Calculated properties

Cs2HgCl4 (Pnma) was studied in HSEsol, where its atomic volume equals 35.8 Å³/atom. Experiment gives it a volume of 35.14 Å³/atom (diffraction).
Within PBEsol, at 300 K with vibrations, on the crystal relaxed again in that, barium manganese fluoride (#36) is found to have an atomic volume of 15.8 Å³/atom. Experiment gives it a volume of 15.93 Å³/atom (245 K, diffraction).
Within BLYP, L12 Rh3Zr is found to have an atomic volume of 16.2 Å³/atom. When Rh3Zr (Pm-3m) is measured, the volume is 14.68 Å³/atom (diffraction).
Within vdW-DF-cx, In2Zn2S5 (#160) is found to have an atomic volume of 21.8 Å³/atom. Experimentally, it has a volume of 22.00 Å³/atom (diffraction).
orthorhombic SiP (Cmc21) was studied in r²SCAN+D4, where its atomic volume equals 20.8 Å³/atom. When it is measured, the volume is 20.64 Å³/atom (293 K, diffraction).
Within GGA-PBE, body-centered orthorhombic beryllium hydride is found to have an atomic volume of 7.9 Å³/atom. In experiments on it, the volume is 8.09 Å³/atom (diffraction).
Within GGA-PBEsol, D024 HfPd3 (P63/mmc) is found to have an atomic volume of 15.5 Å³/atom. As measured, it has a volume of 15.57 Å³/atom (diffraction).
Within HSE, hydrogen trititanate (#12) is found to have an atomic volume of 11.7 Å³/atom. As measured, it has a volume of 11.31 Å³/atom (300 K, diffraction).